When thortveitite-type lutetium pyrosilicate is calculated with an estimate of Ce³⁺'s light (PBEsol ΔSCF and a learned potential's force constants, scaled to measurement), the estimated energy of Ce³⁺'s 5d-4f emission is 3.41 eV.

When SrCs4H6 [R-3c, #167] is calculated with an estimate of Ce³⁺'s light (PBEsol ΔSCF and a learned potential's force constants, scaled to measurement), the estimated energy of Ce³⁺'s 5d-4f emission is 1.93 eV.

We ran an estimate of Ce³⁺'s light (PBEsol ΔSCF and a learned potential's force constants, scaled to measurement) on GdKS2 [R-3m, #166] and found that its estimated energy of Ce³⁺'s 5d-4f emission is 2.45 eV.

We ran an estimate of Ce³⁺'s light (r2SCAN+U ΔSCF and a learned potential's force constants, scaled to measurement) on SrBrCl [F-43m, #216] and found that its estimated energy of Ce³⁺'s 5d-4f emission is 3.54 eV.

We ran an estimate of Ce³⁺'s light (PBEsol ΔSCF and a learned potential's force constants, scaled to measurement) on GdNa3I6 [C2, #5] and found that its estimated energy of Ce³⁺'s 5d-4f emission is 3.19 eV.

When Al2Ca4Si2O11 [C2, #5] is calculated with an estimate of Ce³⁺'s light (r2SCAN+U ΔSCF and a learned potential's force constants, scaled to measurement), the estimated energy of Ce³⁺'s 5d-4f emission is 3.42 eV.

We ran an estimate of Ce³⁺'s light (PBEsol ΔSCF and a learned potential's force constants, scaled to measurement) on tricalcium aluminate [P21, #4] (remark: in a strongly distorted host) and found that its estimated energy of Ce³⁺'s 5d-4f emission is 2.42 eV.

We ran an estimate of Ce³⁺'s light (r2SCAN+U ΔSCF and a learned potential's force constants, scaled to measurement) on Gd3NCl6 [P-1, #2] and found that its estimated energy of Ce³⁺'s 5d-4f emission is 2.72 eV.

We ran an estimate of Ce³⁺'s light (r2SCAN+U ΔSCF and a learned potential's force constants, scaled to measurement) on SrGaAlS4 [P4/nbm] and found that its estimated energy of Ce³⁺'s 5d-4f emission is 3.07 eV.

We ran an estimate of Ce³⁺'s light (r2SCAN+U ΔSCF and a learned potential's force constants, scaled to measurement) on GdSeO3Cl [Pnma, #62] and found that its estimated energy of Ce³⁺'s 5d-4f emission is 3.49 eV.

We ran an estimate of Ce³⁺'s light (r2SCAN+U ΔSCF and a learned potential's force constants, scaled to measurement) on cubic barium fluoride [Fm-3m, #225] and found that its estimated energy of Ce³⁺'s 5d-4f emission is 4.07 eV.

When Ca2Mg(PO4)2·2H2O [P-1, #2] is calculated with an estimate of Ce³⁺'s light (r2SCAN+U ΔSCF and a learned potential's force constants, scaled to measurement), the estimated energy of Ce³⁺'s 5d-4f emission is 3.64 eV.